1. In2Ag2TeS3 (C2, monoclinic): the study of doping limits (r2SCAN, against HSE06's band edges) n-type doping limit below the conduction-band bottom -0.10 eV, p-type doping limit above the valence-band top 0.28 eV
2. (20-21) CuK5As2 surface (P63/mmc, hexagonal): r2SCAN+rVV10 surface energy 0.35 J/m2
3. Ni5B2 (C2/c, monoclinic), In_i: DFT-r2SCAN volume that one added In atom takes up 22.3 Å³, change of the cell's net moment with one In atom added 0.00 μB
4. Sn4CoLi (I4/mcm, tetragonal): DFT-PBEsol bulk modulus 70 GPa
5. Ga2TeS2 (I41md), (103) surface: DFT-r2SCAN surface energy 0.57 J/m2
6. Mg2TiO4 (magnesium orthotitanate) (P4322, tetragonal): DFT-r2SCAN bulk modulus 160 GPa [measured: Mg2TiO4 (cubic inverse spinel, Fd-3m): bulk modulus = 166 GPa (powder, 300 K, high-pressure XRD)]
7. Mo4Lu2O15 (P21/c, monoclinic): DFT-r2SCAN magnetic moment 0.00 μB/atom
8. (1 1 2) GaNi9B8 surface (Cmcm, orthorhombic), NM calculation: DFT-r2SCAN surface energy 1.98 J/m2
9. CrNb8Mo3O32 (P1): DFT-r2SCAN density 4.31 g/cm³, energy above competing phases 33 meV/atom, cohesive energy 6.23 eV/atom
10. Ga5Au3Ca2 (Ibam, orthorhombic): DFT-r2SCAN volume 20.0 Å³/atom
11. (1 1 0) AgBaTe2 surface (P4/nmm, tetragonal): DFT-r2SCAN surface energy 0.35 J/m2
12. PdMgEu (Pnma, orthorhombic): BEEF-vdW density 6.36 g/cm³, energy above competing phases -36 meV/atom, states at Fermi level 0.58 per eV per atom
13. GeTe3 (P1): r2SCAN+rVV10 shear modulus 14 GPa, Young's modulus 37 GPa
14. Ba2BiFeSe5 (Pnma): r2SCAN+rVV10 magnetic moment 0.00 μB/atom
15. Ca7FePt24O48 (Cmmm): DFT-r2SCAN (remark: the magnetic order is undecided) magnetic moment 0.05 μB/atom
16. RbCdBr3 (rubidium cadmium bromide) (Pnma, orthorhombic), (0 1 1) surface plane: DFT-r2SCAN (remark: about 0.3 eV less on a face of like energy) semilocal electron affinity 3.49 eV, semilocal ionisation energy 6.98 eV
17. alpha-NbO2 (I41/a): r2SCANh magnetic moment 0.00 μB/atom
18. IrMgF6 (R-3, rhombohedral): DFT-r2SCAN calculated band gap 0.48 eV
19. Nb8SrO14 (Pbam, orthorhombic), Na_i: the study of a defect (r2SCAN, against HSE06's band edges) defect's formation energy in mid-gap, under the growth that favours it 1.12 eV, interstitial's formation energy in mid-gap, from its element -0.10 eV
20. Al4Ag8Na (I4/mmm, tetragonal): r2SCAN+rVV10 bulk modulus 93 GPa
21. K2As (R-3m, rhombohedral): r2SCAN+rVV10 volume 32.9 Å³/atom
22. LuNaO2 (R-3m, rhombohedral): G₀W₀@r2SCAN, before the exciton calculated band gap by G0W0, before the exciton 6.44 eV
23. CrB-type zirconium monosilicide, Pt as a dilute alloying solute: DFT-r2SCAN heat of solution of Pt -1.46 eV, heat of solution of Pt at saturation 0.29 eV, change of volume by one atom of Pt 6.8 Å³, binding energy of Pt with a vacancy -0.48 eV
24. Nb2H (C222): r2SCAN+rVV10 volume 13.0 Å³/atom